Calculations on PrNi₄As₂ [P4₂/mnm] with r2SCAN meta-GGA yield a mass per unit volume of 8.55 g cm⁻³, a formation energy ΔEcp relative to the most competing phases of 56 meV atom⁻¹ and an electronic DOS g(EF) of 0.78 per eV per atom.
Calculations on the (11-21) surface of α-Zr [P63/mmc] with r2SCAN meta-GGA yield a vacuum work function of 3.34 eV. In experiments on Zr (P63/mmc), the work function is 4.05 eV (thermionic).
Calculations on C11b Ti₂Pd with r²SCAN+rVV10 yield a plasma frequency ωp along a of 4.91 eV, a b-axis plasma energy ħω_p of 4.91 eV, a c-axis plasma frequency of 4.00 eV and an intraband plasma frequency maximised over crystal directions of 4.91 eV.
Calculations on Mn₃O₂F₄ [P4₂/mnm] with r²SCAN+U yield a K0 of 104 GPa.
With HSE06 hybrid DFT, we obtain for KZnSb [P6₃/mmc] a calculated minimum direct band gap of 1.42 eV.
With r2SCAN meta-GGA, we obtain for α-Al₂O₃ a mass per unit volume of 3.99 g cm⁻³, a formation energy ΔEcp relative to the most competing phases of -313 meV atom⁻¹ and a cohesive energy Ec of 6.45 eV/atom. As measured, it has a density of 3970 kg/m³ (hexagonal) and a cohesive energy of 6.342 eV per atom (hexagonal, 0 K).
With r2SCAN meta-GGA, we obtain for Cs₂Gd₄Cu₄S₉ [C2/m] a magnetic moment of 0.00 μB/atom.
With r²SCAN+rVV10, we obtain for hexagonal K₃Bi [P6₃/mmc] a mass per unit volume of 3.07 g cm⁻³, a formation energy ΔEcp relative to the most competing phases of -108 meV atom⁻¹ and a cohesive energy Ec of 1.84 eV/atom. Experiment gives it a density of 2.98 g/cm³.
With isotropic Eliashberg theory in r²SCAN, we obtain for Y₂NiIn₂Sn₄ [Cmmm] a superconducting Tc within the isotropic approximation to Eliashberg theory of 0.2 K.
Calculations on LaOsGe₃ [I4mm] with r2SCAN meta-GGA yield a mass per unit volume of 9.01 g cm⁻³, a formation energy ΔEcp relative to the most competing phases of -61 meV atom⁻¹, a cohesive energy Ec of 5.30 eV/atom and an electronic DOS g(EF) of 0.38 per eV per atom.
With r²SCAN+rVV10, we obtain for the Ba₂ZnO₃ (101̄) surface [C2/c] an E_surf of 0.79 J/m^2.
Calculations on Hf₆CoAl₂ [P6̄2m] with the Boltzmann equation for a metal (r²SCAN, scaled by Ziman's formula, with PBEsol's spin-orbit correction) yield a phonon-limited resistivity at 77 K from the Ziman formula (r2SCAN, including any spin-orbit correction) of 18.69 μΩ·cm.
With r2SCAN meta-GGA, we obtain for Lu₂O₂(O₂) [C2/m] a calculated Eg of 4.30 eV.
Calculations on LaZnPO [P4/nmm] with HSE06 hybrid DFT yield a calculated Eg of 1.41 eV. Experiment gives LaZnPO (P4/nmm) a band gap of 1.5 eV (approximate).
Calculations on Mg2CdZn2S5 [I-4m2] with AMSET without the carriers' screening of phonons (r²SCAN's bands fitted to HSE06's, with spin-orbit coupling) yield a μn at 600 K from AMSET of 51 cm2/V·s, a maximum n-type power factor at 600 K (AMSET) of 2.9 μW/(cm K²), an AMSET thermopower at n = 10¹⁹ cm⁻³ and T = 600 K of -204 μV/K, a zT_max (n-type, 600 K, assumed κ_lat) of 0.15, a μe (AMSET, 600 K, second-best axis) of 52 cm2/V·s and a 1/τ_POP (electrons, pure crystal, 600 K) of 130.2 per ps.
With Boltzmann equation in r²SCAN+rVV10, we obtain for LaBi3Te6 [P21/m] an off-diagonal share of the lattice thermal conductivity at 300 K from r2SCAN Boltzmann transport of 16.16 %, a lattice thermal conductivity anisotropy ratio κ_max/κ_min at 300 K (BTE, r2SCAN) of 2.80, a lattice thermal conductivity along the least conductive direction at 300 K (BTE, r2SCAN) of 0.44 W m-1 K-1, a ⟨Γ/ω⟩ (phonon BTE, r2SCAN, 300 K) of 2.53 % and a direction-averaged lattice contribution to the thermal conductivity at 300 K from Boltzmann transport theory at the r2SCAN level of 0.78 W m-1 K-1.
Calculations on CuGaSeS [I2₁2₁2₁] (element: S, hole: whole) with r²SCAN, with a whole hole yield a S K-edge energy at the first inflection point (full core hole) of 2471.6 eV, a photon energy of the first S K-edge NEXAFS peak (FCH) of 2472.2 eV, an absorption cross-section at the first S K-edge peak with a full core hole of 0.149 Mb and a position of the sulfur K-edge absorption maximum in the full core-hole (FCH) approximation of 2475.3 eV.
With r2SCAN meta-GGA, we obtain for Cs₂HfTe₃O₁₂ [R3̄m] a largest eigenvalue of κ_lat (r2SCAN, phonon BTE, T = 300 K) of 5.08 W m-1 K-1.
Calculations on the Nb₂VB₆ (101̄3) surface [P6/mmm] with r2SCAN meta-GGA yield a vacuum work function of 4.44 eV.
Calculations on Ta₄Fe₄Si₇ [I4/mmm] with r2SCAN meta-GGA yield a mass per unit volume of 9.70 g cm⁻³, a formation energy ΔEcp relative to the most competing phases of -8 meV atom⁻¹, a cohesive energy Ec of 6.00 eV/atom and an electronic DOS g(EF) of 0.45 per eV per atom.
With r²SCAN+rVV10, we obtain for RaSrTi2O6 [I4mm] a mass per unit volume of 6.61 g cm⁻³, a formation energy ΔEcp relative to the most competing phases of 27 meV atom⁻¹ and a cohesive energy Ec of 6.48 eV/atom.
Calculations on SrGa₂(SeO₃)₄ [P1̄] with HSE06 hybrid DFT yield a calculated Eg of 5.69 eV.
With r2SCAN meta-GGA, we obtain for Cu₂GeTeS₂ [Cc] a magnetic moment of 0.00 μB/atom.
Calculations on SrMo₂O₄(PO₄)₂ [P2₁/c] with r2SCAN meta-GGA yield a ΔHf of -2.44 eV/atom.
Calculations on ScRu6P4 [P-6m2] (wavelength: 633, thickness: 10) with r2SCAN meta-GGA yield a color coordinate b* of -1, a C* (CIE L*C*h) of 1, a solar absorptance αs (flat surface) of 44 %, a luminous transmittance in daylight (10 nm film) of 18 %, a width of the spectral range with hyperbolic behavior of 0.16 eV and a 633 nm reflectivity contrast between light polarizations of 13 points.
Calculations on Sr₅In₃ [I4/mcm] with r2SCAN meta-GGA yield a volume of 39.8 A^3/atom. Experimentally, it has a volume of 39.25 Å³/atom (diffraction).
With rev-vdW-DF2, we obtain for NOBr [P21/c] a ΔHf of 0.01 eV/atom.
With full matrix elements in PBEsol, on HSE06's bands, we obtain for Cd₃Te₂S [Imm2] (carriers: holes) a μh from full matrix elements of 100 cm2/V·s.
Calculations on Ba₄Mo₃O₁₀ [I4/mmm] with r2SCAN meta-GGA yield a volume of 14.3 A^3/atom.
With r²SCAN+rVV10, we obtain for cubic NiO a mass per unit volume of 6.94 g cm⁻³, a formation energy ΔEcp relative to the most competing phases of -63 meV atom⁻¹ and a cohesive energy Ec of 5.09 eV/atom. In the lab, it shows a density of 6.809 g/cm³ (bunsenite, X-ray density) and a cohesive energy of 4.74 eV per atom (heats of formation).
Calculations on ZnMoO4 [P2/c] with r²SCAN+U yield a volume of 10.9 A^3/atom. Experiment gives ZnMoO4 (P-1) a volume of 14.27 Å³/atom (diffraction).
With r2SCAN meta-GGA, we obtain for Mn₂CoSn₃ [Cmmm] a magnetic moment of 1.36 μB/atom.